DFT results

We ran PBEsol on BaF2I2Sr [Imma, no. 74] (remark: doubtful: it includes the strain energy of another functional's geometry) and found that its formation energy is -2.98 eV/atom.

We ran PBE on C2SiTa [P3m1, no. 156] and found that its formation energy is 0.00 eV/atom.

We ran rSCAN on A-type Lu2O3 [P-3m1] (remark: doubtful: it includes the strain energy of another functional's geometry) and found that its formation energy is -3.79 eV/atom. In experiments on Lu2O3 (cubic, Ia-3), the formation enthalpy is -1878.2 kJ/mol (298 K).

When germanium oxide [P63/mmc, no. 194] is calculated with rSCAN (remark: doubtful: it includes the strain energy of another functional's geometry), the formation energy is -1.61 eV/atom. In the lab, GeO2 (phase not stated) shows a formation enthalpy of -580 kJ/mol (298 K).

We ran PET-OMat-S (machine-learned potential) on As4Fe [C2/c, no. 15] and found that its formation energy is -0.11 eV/atom.

When Be3CdS3Se [R3m, no. 160] is calculated with PBE (remark: doubtful: it includes the strain energy of another functional's geometry), the formation energy is -0.75 eV/atom.

We ran PBE on ordered Hf0.5Ti0.5O2 [Pmmm, no. 47] and found that its formation energy is -3.25 eV/atom. Experiment gives HfTiO4 (orthorhombic alpha-PbO2 type, disordered, Pbcn) a formation enthalpy of -2034 kJ/mol (powder, 298 K, oxide-melt solution calorimetry with tabulated oxide enthalpies).

When a nanosheet of chromium phosphorus tetrasulfide [C2/m, no. 12] (layer count 1) is calculated with LDA (remark: doubtful: it includes the strain energy of another functional's geometry), the formation energy is -0.48 eV/atom.

We ran PBEsol on alpha-NaS [P-62m] and found that its formation energy is -0.85 eV/atom. Experiment gives it a formation enthalpy of -412.1 kJ/mol for Na2S2.

When AsSSe2Tl3 [Cm, no. 8] is calculated with PBE, the formation energy is -0.30 eV/atom.

When Cd2O6SnTi [R3, no. 146] is calculated with PBEsol, the formation energy is -1.90 eV/atom.

When CdMoO8WZn [P2, no. 3] is calculated with MS2 (remark: doubtful: it includes the strain energy of another functional's geometry), the formation energy is -1.78 eV/atom.

When AgGa8Pt [C222, no. 21] is calculated with optB88-vdW (remark: doubtful: it includes the strain energy of another functional's geometry), the formation energy is -0.09 eV/atom.

We ran PET-OMat-S (machine-learned potential) on a sheet of 2H-VTe2 [P63/mmc] (1 layer) (remark: doubtful: it includes the strain energy of another functional's geometry) and found that its formation energy is -0.31 eV/atom.

When Ca4Hf3Te12Zr [P-1, no. 2] is calculated with PBEsol, the formation energy is -1.07 eV/atom.

We ran r2SCAN on a nanosheet of ordered In0.5Ga0.5Se [R3m, no. 160] (layer count 1) (remark: doubtful: it includes the strain energy of another functional's geometry) and found that its formation energy is -0.65 eV/atom.

When GeO7SiY2 [Cm, no. 8] is calculated with vdW-DF-cx (remark: doubtful: it includes the strain energy of another functional's geometry), the formation energy is -3.02 eV/atom.

When monoclinic bismuth antimonate [C2/c, no. 15] is calculated with PBE, the formation energy is -1.35 eV/atom.

When Ga2GeTe [R3m, no. 160] is calculated with r2SCAN+D3(BJ) (remark: doubtful: it includes the strain energy of another functional's geometry), the formation energy is -0.19 eV/atom.

We ran WC on AsS2SeTl3 [Cm, no. 8] and found that its formation energy is -0.27 eV/atom.

When InGa4As5 [I-4] is calculated with SevenNet-0 (machine-learned potential), the formation energy is -0.32 eV/atom.

We ran r2SCAN on NbS [P-6m2] and found that its formation energy is -1.08 eV/atom.

When Ba4SnPbO8 [P2/m] is calculated with MACE-MPA-0 (machine-learned potential), the formation energy is -2.20 eV/atom.

We ran PET-OMAD-S (machine-learned potential) on TiW2ReS8 [Pmm2] (remark: doubtful: it includes the strain energy of another functional's geometry) and found that its formation energy is -0.85 eV/atom.

We ran PBEsol on AlGaO6Sc2 [R3, no. 146] (remark: doubtful: it includes the strain energy of another functional's geometry) and found that its formation energy is -3.01 eV/atom.

We ran r2SCAN on CdHgSSe [P3m1] and found that its formation energy is -0.47 eV/atom.

When Mn2CuSn [Ama2] is calculated with PBEsol, the formation energy is 0.12 eV/atom.

When BiSbSeTe2 [Pm] is calculated with PET-OMat-S+D3(BJ) (machine-learned potential), the formation energy is -0.23 eV/atom.

When HfO8Sr4Zr [P2/m, no. 10] is calculated with PBE, the formation energy is -3.15 eV/atom.

We ran LDA on ordered GaAs0.5Sb0.5 [P3m1, no. 156] (remark: doubtful: it includes the strain energy of another functional's geometry) and found that its formation energy is -0.17 eV/atom.

When Al4As3In2P3 [P3m1, no. 156] is calculated with r2SCAN (remark: doubtful: it includes the strain energy of another functional's geometry), the formation energy is -0.54 eV/atom.

When ordered Al1.5Ga0.5O3 [Cm, no. 8] is calculated with PBEsol, the formation energy is -2.76 eV/atom.